Computed values

MnP-type IrSi, +1.5% (001) biaxial strain by SCAN -> density of states within about 0.2 eV of the Fermi energy 0.444 states/eV per atom
La2Fe2O3S2 (space group I4/mmm, No. 139) by PET-OMat-S (machine-learned potential) -> atomic volume 16.9 Å3/atom
NbW5Mo2 intermetallic (space group P42/mmc, No. 131) by r2SCAN -> atomic volume 16.1 Å3/atom
Ni12AlAs3 (nickel aluminum arsenide) (space group P4/mmm, No. 123) by MS-PBEl (remark: doubtful: it includes the strain energy of another functional's geometry) -> ΔH_f -0.27 eV atom⁻¹
YCu intermetallic (space group Cmcm, No. 63) by BEEF-vdW -> ΔH_f -0.26 eV atom⁻¹; vs measured: YCu (Pm-3m): formation enthalpy -39 kJ/mol
LiNbRuSi (space group F-43m) by HSE06 -> CBM effective mass 0.32 m₀
AlGaP2Te4Se4 (space group P1, No. 1), +1% axial strain in the [100] direction by HSE06 -> CBM effective mass 0.62 m₀
Au2SnSb (gold tin antimonide) (space group P4/mmm, No. 123) by SevenNet-l3i5 (machine-learned potential) -> ΔH_f -0.10 eV atom⁻¹
C4H2N2O4 (space group P21/c, No. 14), under an applied pressure of 6 GPa by rVV10 -> atomic volume 8.4 Å3/atom; vs measured: C4H2N2O4 (P21/c) at ambient pressure: volume 10.12 Å³/atom (293 K, diffraction)
RbAlBiH (space group R3m) by HSE06 -> atomic volume 29.2 Å3/atom
W3Pt (space group Pm-3n), on the lattice of Cr3Pt by PBEsol -> density of states within about 0.2 eV of the Fermi energy 0.638 states/eV per atom
KSrAs (potassium strontium arsenide) (space group P4/nmm, No. 129) by PBEsol -> k (193 nm) 0.910
C7H10O5 (space group P1, No. 1) by rVV10 (remark: doubtful) -> hole conductivity effective mass (directional harmonic mean) 5.190 m₀
SbP5 (space group Cm, No. 8) by rev-vdW-DF2 -> atomic volume 20.1 Å3/atom
NiCu2Al4 intermetallic (space group Cmmm, No. 65), keeping the IrCu2Al4 lattice by AM05 -> calculated band gap 0.00 eV
Zr4PtIn2Ga intermetallic (space group I4mm, No. 107) by GAM (remark: doubtful: it includes the strain energy of another functional's geometry) -> ΔE relative to the I4/mmm configuration 7.375 meV atom⁻¹
ScSeTe (space group P-1, No. 2) by DD-RSH-CAM -> calculated band gap 0.84 eV
Sc3Co4Hg (space group R-3m) by r2SCAN -> crystal density 8.021 g cm⁻³, nearest-neighbor distance averaged over all atoms 2.619 Å, cell parameter a 4.376 Å, lattice constant c 21.39 Å, mean bond length between the Hg site and its 14 nearest neighbours 2.852 Å
Ga2S3 (space group Cm), +1.6% uniaxial strain along [001] by r2SCAN (remark: doubtful) -> hole conductivity effective mass (directional harmonic mean) 1.112 m₀
Zr3CuN (zirconium copper nitride) (space group Cmcm, No. 63) by PBEsol -> cell parameter a 3.301 Å, lattice parameter b 11.11 Å, lattice constant c 8.790 Å, crystal density 7.240 g cm⁻³, nearest-neighbor distance averaged over all atoms 2.341 Å
Cu3Pb intermetallic (space group R-3m, No. 166) by EAM (force field) -> lowest Γ-point phonon frequency excluding acoustic modes (imaginary reported as negative) 34.28 cm^-1
HfPdSb (hafnium palladium antimonide) (space group P-62m, No. 189), +0.5% (0001) biaxial strain by CHGNet 0.3.0 (machine-learned potential) -> strain energy 0.187 meV atom⁻¹, avg. in-plane stress (+ = tension) 0.239 GPa
LaPtO4 (lanthanum platinum oxide) (space group P-1, No. 2) by PBEsol -> ΔH_f -1.57 eV atom⁻¹
Co10CuPd intermetallic (space group Cm, No. 8) by LDA -> net magnetization 1.32 μ_B/atom